Calculations on a neutral Ga-on-In antisite defect (Ga_In) in rhombohedral Al2GaInO6 (R3) (40-atom cell) with DFT-LDA yield a theoretical widest gap near the Fermi level of 3.055 eV and a theoretical gap between filled and empty levels of 3.055 eV.
With r2SCAN meta-GGA, we obtain for a S atom occupying a P lattice site (S_P) (site 2 of 2) in orthorhombic B5P3As2 (Imm2) (6.67% S) a theoretical widest gap near the Fermi level of 1.120 eV and a theoretical gap between filled and empty levels of 0.000 eV.
With PBE+rVV10L, we obtain for B substituting for Si (site 2 of 9) in GeSi3 (Cm) (2.78% B) a theoretical widest gap near the Fermi level of 0.431 eV and a theoretical gap between filled and empty levels of 0.000 eV.
With PBEsol+D3(BJ), we obtain for a Cd atom occupying a Li lattice site (Cd_Li) in rhombohedral Li2O (R-3m) (under +1.6% of biaxial strain in the (111) plane, 1 in 16) (remark: doubtful: the moment doesn't fit the electron count, so bands are partly filled on this k-mesh) a theoretical widest gap near the Fermi level of 2.535 eV and a theoretical gap between filled and empty levels of 0.000 eV. As measured, undoped Li2O (Fm-3m) has a band gap of 8.0 eV (single crystal).
Calculations on trigonal ZnCd5S5Se (P3m1) with GGA-PBE yield a theoretical widest gap near the Fermi level of 0.719 eV and a theoretical gap between filled and empty levels of 0.719 eV.
With GGA-PBE, we obtain for triclinic WO3 (P-1) a theoretical widest gap near the Fermi level of 1.456 eV and a theoretical gap between filled and empty levels of 1.456 eV. As measured, WO3 (P21/c) has a band gap of 2.6 eV (n-type).
With HSE06 hybrid DFT, we obtain for Al substituting for Sn (site 2 of 3) in MgSnO2 (Pm) (1 in 6) (remark: doubtful: the run may have ended in a false, metastable or unconverged electronic or spin state) a theoretical widest gap near the Fermi level of 1.810 eV, a theoretical gap between filled and empty levels of 0.000 eV, a net spin moment of the cell of 0.255 μB and a largest spin moment on one atom of 0.054 μB.
Calculations on a Ga atom occupying a Ge lattice site (Ga_Ge) in tetragonal GeSiO4 (P-421m) (1 in 4) with vdW-DF yield a theoretical widest gap near the Fermi level of 3.140 eV and a theoretical gap between filled and empty levels of 0.000 eV.
Calculations on Si substituting for Sb in Al2AsSb (R3m) (6.25% Si) with GGA-PBEsol yield a theoretical widest gap near the Fermi level of 0.425 eV and a theoretical gap between filled and empty levels of 0.000 eV.
With PBEsol+U, we obtain for the neutral Pb vacancy (V_Pb) (site 4 of 5) in monoclinic Ti4HfPb5O15 (Cm) (25-atom cell) a theoretical widest gap near the Fermi level of 2.557 eV and a theoretical gap between filled and empty levels of 0.000 eV.
Calculations on In5AlN6 (R3) with HSE06 hybrid DFT yield a theoretical widest gap near the Fermi level of 1.337 eV and a theoretical gap between filled and empty levels of 1.337 eV.
With HSE06@PBE, we obtain for a N atom occupying an O lattice site (N_O) (site 3 of 3) in β-Ga2O3 (8.33% N) (remark: doubtful) a theoretical widest gap near the Fermi level of 2.909 eV. Measurements on undoped Ga2O3 (monoclinic, C2/m) find a band gap of 4.9 eV.
With PBE+D3(BJ), we obtain for orthorhombic Sb2Se3 a theoretical widest gap near the Fermi level of 0.771 eV and a theoretical gap between filled and empty levels of 0.771 eV. When it is measured, the band gap is 1.2 eV (300 K).
Calculations on rhombohedral SnHgCO (R3m) with PBE0 yield a theoretical widest gap near the Fermi level of 1.018 eV and a theoretical gap between filled and empty levels of 1.018 eV.
Calculations on a Sn atom occupying a Mo lattice site (Sn_Mo) (site 2 of 2) in triclinic MoWTe2SSe (P1) (1 in 4) with HSE06@PBE yield a theoretical widest gap near the Fermi level of 0.515 eV and a theoretical gap between filled and empty levels of 0.515 eV.
Calculations on the neutral N vacancy (V_N) (next to 1 Ga and 3 In) in trigonal InGaN2 (P3m1) (36-atom cell) with r2SCAN meta-GGA yield a theoretical widest gap near the Fermi level of 1.482 eV and a theoretical gap between filled and empty levels of 0.000 eV. Measurements on In0.5Ga0.5N (alloy, wurtzite, P63mc) find a band gap of 1.75 eV (film, 295 K, optical absorption).
With r2SCAN0, we obtain for KAlGeO4 (P31c) a theoretical widest gap near the Fermi level of 6.718 eV and a theoretical gap between filled and empty levels of 6.718 eV.
Calculations on a neutral Si-on-Sn antisite defect (Si_Sn) in orthorhombic Sn2SiGeO8 (Immm) (24-atom cell) with HSE06@PBE yield a theoretical widest gap near the Fermi level of 3.030 eV and a theoretical gap between filled and empty levels of 3.030 eV.
Calculations on a neutral Si-on-Ge antisite defect (Si_Ge) in tetragonal GeSi2N4 (I-42d) (28-atom cell) with DFT-LDA yield a theoretical widest gap near the Fermi level of 3.120 eV and a theoretical gap between filled and empty levels of 3.120 eV.
With mBJ, we obtain for tetragonal GeSi5N8 (I-4) a theoretical widest gap near the Fermi level of 4.929 eV and a theoretical gap between filled and empty levels of 4.929 eV.
With HSE06@PBE, we obtain for a neutral O interstitial in stishovite (SiO2) (P42/mnm) (24-atom cell) a theoretical widest gap near the Fermi level of 7.198 eV and a theoretical gap between filled and empty levels of 7.198 eV. As measured, undoped SiO2 (P42/mnm) has an optical gap of 8.75 eV (single crystal, 290 K, optical absorption threshold).
Calculations on rhombohedral K2ClBr (R-3m) with r2SCANh yield a theoretical widest gap near the Fermi level of 6.203 eV and a theoretical gap between filled and empty levels of 6.203 eV.
With PBE+D3(BJ), we obtain for rhombohedral PbSiC2 (R3m) (under -1% of biaxial strain in the (0001) plane (on the ordered crystal's own axes)) a theoretical widest gap near the Fermi level of 0.455 eV and a theoretical gap between filled and empty levels of 0.455 eV.
Calculations on a Ge atom occupying an Al lattice site (Ge_Al) (site 2 of 2) in trigonal Al2InP3 (P3m1) (1 in 8) with LAK (remark: doubtful: the moment doesn't fit the electron count, so bands are partly filled on this k-mesh) yield a theoretical widest gap near the Fermi level of 0.723 eV and a theoretical gap between filled and empty levels of 0.000 eV.
With HSE03, we obtain for tetragonal RbK2CsI2Br2 (I-4m2) a theoretical widest gap near the Fermi level of 4.602 eV and a theoretical gap between filled and empty levels of 4.602 eV.
Calculations on a C atom occupying a N lattice site (C_N) in willemite-II Si3N4 (6.25% C) with PBE+D3 yield a theoretical widest gap near the Fermi level of 2.385 eV and a theoretical gap between filled and empty levels of 0.891 eV. Measurements on undoped Si3N4 (amorphous) find a band gap of 5.0 eV (approximate value).
With DFT-LDA, we obtain for a neutral interstitial H atom (H_i) in monoclinic Mo4S5Se3 (Pm) (24-atom cell) a theoretical widest gap near the Fermi level of 0.402 eV and a theoretical gap between filled and empty levels of 0.000 eV.
Calculations on P substituting for Se in a sheet of BiSbSeTe2 (1 in 4) with PW91 yield a theoretical widest gap near the Fermi level of 0.567 eV and a theoretical gap between filled and empty levels of 0.000 eV.
Calculations on a Cl atom occupying a S lattice site (Cl_S) (site 3 of 3) in trigonal Mo2S3Se (P3m1) (1 in 12) with PBE+D3(BJ) yield a theoretical widest gap near the Fermi level of 0.340 eV and a theoretical gap between filled and empty levels of 0.000 eV. When Mo2S3Se (alloy, P63/mmc) is measured, the optical gap is 1.79 eV (1 layer, photoluminescence).
Calculations on monoclinic SnZnF6 (Pm) with HSE06@PBE yield a theoretical widest gap near the Fermi level of 3.942 eV and a theoretical gap between filled and empty levels of 3.942 eV.
Calculations on LiLa4AuO8 (Cmmm) with PBE+D3 yield a theoretical widest gap near the Fermi level of 1.699 eV and a theoretical gap between filled and empty levels of 1.699 eV.
With DFT-LDA, we obtain for monoclinic InSc3YN5 (Cm) a theoretical widest gap near the Fermi level of 0.639 eV and a theoretical gap between filled and empty levels of 0.639 eV.